DFT results

* TiCoPo (F4̄3m, #216): r2SCAN computed band gap 0.00 eV
* WO₃ (tungstia) (P2₁/c, #14), (0 1 2) facet: r2SCAN surface energy γ 0.54 J/m^2
* Ta₄Al₂C₃ (P3̄m1, #164): r2SCAN calculated density 11.19 g cm⁻³, decomposition energy (negative if stable) 32 meV per atom, cohesion energy 7.41 eV atom⁻¹, DOS at the Fermi level 0.19 per eV per atom
* La₁₁AgTa₄O₂₈ (P2/m, #10): r2SCANh net magnetic moment μ 0.00 μ_B/atom
* Pt₃GaGe₅(101̄1) (P3m1, #156): r2SCAN surface energy γ 0.70 J/m^2
* Y₄O (P3̄m1, #164): r2SCAN (remark: the magnetic order is undecided) site magnetic moment (max.) 0.36 μB, magnetization 0.05 T, absolute spin polarisation at the Fermi level 46 %, magnetic energy difference ΔE = E_other − E_FM (lowest-energy other order) -3 meV per magnetic atom
* Mg₉Zn₃GeSe₁₃ (R3, #146), neutral V_{Zn} center, Zn-rich: r2SCAN formation enthalpy 2.00 eV
* Ta4ReC4 (I4/m): r2SCAN net magnetic moment μ 0.00 μ_B/atom
* CaMgS₂(1 0 0) (Fd3̄m, #227): r2SCAN+rVV10 surface energy γ 0.60 J/m^2
* BiZr8Te15 (Pm): r2SCAN net magnetic moment μ 0.00 μ_B/atom
* ZrTi₄N₅(0 0 1) (I4/m, #87): r2SCAN work function 2.57 eV
* Tl₃Zn₂Ta₃O₁₄ (R3̄m, #166): r2SCAN+rVV10 compression modulus 160 GPa
* AcRu₂Ge₂(1 0 3) (P4/nmm, #129): r2SCAN surface energy γ 1.29 J/m^2
* Sc₂Ti₂O₇ (Fd3̄m, #227): r2SCAN G-modulus 107 GPa, E 275 GPa
* Li₄BaSrCaSi₂N₆ (P1, #1): an estimate of Ce³⁺'s light (PBEsol ΔSCF and a learned potential's force constants) estimated Stokes shift of the Ce³⁺ emission 0.47 eV, estimated PL linewidth of each Ce(III) doublet component at T = 300 K 285 meV
* Lu₆Zr₁₃N₂₀(0001) (R3̄m, #166): r2SCAN work function 5.73 eV